{"compound": "Al2Co3Tl", "space_group": "P4/mmm, No. 123", "method": "SCAN", "density of states within about 0.2 eV of the Fermi energy [states/eV per atom]": 0.459}
{"compound": "ordered Sr0.5Ca0.5Mg2GaSn", "space_group": "Amm2, No. 38", "method": "r²SCAN+D3(BJ)", "density of states within about 0.2 eV of the Fermi energy [states/eV per atom]": 0.258}
{"compound": "BFO", "space_group": "R-3c, No. 167", "experimental value": "BiFeO3 (R3c): ordered moment 3.8 μB (for Fe, approximate)", "method": "vdW-DF2", "density of states within about 0.2 eV of the Fermi energy [states/eV per atom]": 0.711, "spin polarization P close to the Fermi level [%]": -64.17, "largest atomic spin magnetic moment [μ_B]": 2.852}
{"compound": "As2La2O2PdZn", "space_group": "P-4m2, No. 115", "system": "+1.6% uniaxial strain along [100], other dimensions held", "method": "PBEsol", "density of states within about 0.2 eV of the Fermi energy [states/eV per atom]": 0.446, "energy relative to the unstrained structure [meV per atom]": 2.138, "uniaxial stress σ (positive in tension) [GPa]": 2.415}
{"compound": "PtS4Se2Ti2", "space_group": "P3m1, No. 156", "method": "LDA", "density of states within about 0.2 eV of the Fermi energy [states/eV per atom]": 0.230}
{"compound": "Cu2FeNi", "space_group": "P4mm, No. 99", "method": "LDA", "density of states within about 0.2 eV of the Fermi energy [states/eV per atom]": 0.750, "Fermi-surface average of v_F [10⁵ m/s]": 3.632, "spin polarization P close to the Fermi level [%]": -38.81, "largest atomic spin magnetic moment [μ_B]": 2.408}
{"compound": "HfIr", "space_group": "P4/mmm, No. 123", "method": "vdW-DF3-opt1", "density of states within about 0.2 eV of the Fermi energy [states/eV per atom]": 0.788, "Fermi-surface average of v_F [10⁵ m/s]": 5.018}
{"compound": "ω-Nb", "space_group": "P6/mmm", "system": "-1.5% uniaxial strain along [1-100]", "method": "PBEsol", "density of states within about 0.2 eV of the Fermi energy [states/eV per atom]": 0.925, "Fermi-surface average of v_F [10⁵ m/s]": 4.474, "energy relative to the unstrained structure [meV per atom]": 2.044, "uniaxial stress σ (positive in tension) [GPa]": -2.578}
{"compound": "Al3SiSr", "space_group": "I4mm, No. 107", "method": "HISS", "remark": "doubtful", "density of states within about 0.2 eV of the Fermi energy [states/eV per atom]": 0.299}
{"compound": "cubic perovskite calcium ferrate(IV)", "space_group": "Pm-3m, No. 221", "experimental value": "CaFeO3 (Pnma): ordered moment 3.5 μB (for Fe, the larger of two Fe moments, in a spiral model, at 15 K, by neutron diffraction, on a powder)", "method": "r²SCAN+SOC", "density of states within about 0.2 eV of the Fermi energy [states/eV per atom]": 0.181, "largest atomic spin magnetic moment [μ_B]": 3.140, "largest single-atom μ_orb (magnitude) [μ_B]": 0.020}
{"compound": "ordered SrMgSi0.5Ge0.5", "space_group": "P4mm, No. 99", "method": "optB88-vdW", "density of states within about 0.2 eV of the Fermi energy [states/eV per atom]": 0.098}
{"compound": "Pb2SnNbO6", "space_group": "R3m", "method": "HSE03", "density of states within about 0.2 eV of the Fermi energy [states/eV per atom]": 0.207}
{"compound": "hafnium indium carbide", "space_group": "R3m, No. 160", "method": "PBEsol", "density of states within about 0.2 eV of the Fermi energy [states/eV per atom]": 0.238, "Fermi-surface average of v_F [10⁵ m/s]": 6.196}
{"compound": "Ag2BaSi2", "space_group": "I4/mmm, No. 139", "system": "+2% biaxial strain in the (110) plane", "method": "optB88-vdW", "density of states within about 0.2 eV of the Fermi energy [states/eV per atom]": 0.370, "energy relative to the unstrained structure [meV per atom]": 6.297, "average in-plane normal stress (+ tensile, − compressive) [GPa]": 2.265}
{"compound": "CNTaZr", "space_group": "R3m, No. 160", "method": "PBEsol+SOC", "density of states within about 0.2 eV of the Fermi energy [states/eV per atom]": 0.305, "Fermi-surface average of v_F [10⁵ m/s]": 7.279}
{"compound": "Hf3MoRu2", "space_group": "P4/mmm, No. 123", "method": "BLYP+SOC", "remark": "doubtful", "density of states within about 0.2 eV of the Fermi energy [states/eV per atom]": 0.686}
{"compound": "alpha-IrV", "space_group": "Cmmm, No. 65", "system": "-1% uniaxial strain along [100]", "method": "r2SCAN", "density of states within about 0.2 eV of the Fermi energy [states/eV per atom]": 0.480, "Fermi-surface average of v_F [10⁵ m/s]": 3.171, "energy relative to the unstrained structure [meV per atom]": 1.359, "uniaxial stress σ (positive in tension) [GPa]": -3.443}
{"compound": "ordered Zr2BSn0.5Ge0.5", "space_group": "P-6m2, No. 187", "method": "PBEsol", "density of states within about 0.2 eV of the Fermi energy [states/eV per atom]": 0.332, "polycrystalline shear modulus in the Voigt-Reuss-Hill approximation [GPa]": 82.23, "Hill-averaged Young's modulus [GPa]": 202.0, "elastic stiffness c11 [GPa]": 228.2, "elastic stiffness c12 [GPa]": 68.47, "elastic stiffness c13 [GPa]": 74.02}
{"compound": "CoIrRuTa", "space_group": "Pmmm, No. 47", "method": "r2SCAN", "density of states within about 0.2 eV of the Fermi energy [states/eV per atom]": 0.790, "Fermi-surface average of v_F [10⁵ m/s]": 4.074}
{"compound": "AuCaIr", "space_group": "Imma, No. 74", "method": "LDA", "density of states within about 0.2 eV of the Fermi energy [states/eV per atom]": 0.780}
{"compound": "CuScSn", "space_group": "P6_3mc, No. 186", "system": "on the lattice of ScPtSn", "method": "WC", "density of states within about 0.2 eV of the Fermi energy [states/eV per atom]": 0.212}
{"compound": "RuSi2", "space_group": "P4/mmm", "method": "r²SCAN+SOC", "density of states within about 0.2 eV of the Fermi energy [states/eV per atom]": 0.263}
{"compound": "ordered Nb0.25Ta0.75", "space_group": "P4_2/mmc, No. 131", "method": "HSE06", "density of states within about 0.2 eV of the Fermi energy [states/eV per atom]": 0.556, "polycrystalline shear modulus in the Voigt-Reuss-Hill approximation [GPa]": 64.56, "Hill-averaged Young's modulus [GPa]": 175.1, "elastic stiffness c11 [GPa]": 316.3, "elastic stiffness c12 [GPa]": 134.5, "elastic stiffness c13 [GPa]": 168.3}
{"compound": "Cu3Pd", "space_group": "I4/mmm, No. 139", "method": "HSE06", "density of states within about 0.2 eV of the Fermi energy [states/eV per atom]": 0.236, "Fermi-surface average of v_F [10⁵ m/s]": 11.08}
{"compound": "AlLu", "space_group": "Pm-3m, No. 221", "method": "SCAN+rVV10", "density of states within about 0.2 eV of the Fermi energy [states/eV per atom]": 0.358, "Fermi-surface average of v_F [10⁵ m/s]": 6.757}
{"compound": "TaV2CN2", "space_group": "Cm", "system": "on the lattice of TaNb2CN2", "method": "HSE06", "density of states within about 0.2 eV of the Fermi energy [states/eV per atom]": 0.605}
{"compound": "Cr7Ta", "space_group": "I4/mmm, No. 139", "method": "HSE03", "density of states within about 0.2 eV of the Fermi energy [states/eV per atom]": 0.470}
{"compound": "Sc4In2CN", "space_group": "P-3m1", "method": "r2SCAN", "density of states within about 0.2 eV of the Fermi energy [states/eV per atom]": 0.424}
{"compound": "C4SiTa2Ti", "space_group": "P3m1, No. 156", "method": "HSEsol", "density of states within about 0.2 eV of the Fermi energy [states/eV per atom]": 0.171, "polycrystalline shear modulus in the Voigt-Reuss-Hill approximation [GPa]": 87.96, "Hill-averaged Young's modulus [GPa]": 232.4, "elastic stiffness c11 [GPa]": 364.3, "elastic stiffness c12 [GPa]": 140.1, "elastic stiffness c13 [GPa]": 141.0}
{"compound": "Ba2CP2Sc2", "space_group": "I4/mmm, No. 139", "system": "on the lattice of Ba2Sc2P2O", "method": "LDA", "density of states within about 0.2 eV of the Fermi energy [states/eV per atom]": 0.287}
{"compound": "CoSn4", "space_group": "Ccce, No. 68", "method": "LDA", "density of states within about 0.2 eV of the Fermi energy [states/eV per atom]": 0.412}
{"compound": "L12 Rh3Ti", "system": "-3% uniaxial strain along [111]", "method": "LDA (VWN)", "density of states within about 0.2 eV of the Fermi energy [states/eV per atom]": 0.920, "Fermi-surface average of v_F [10⁵ m/s]": 4.080}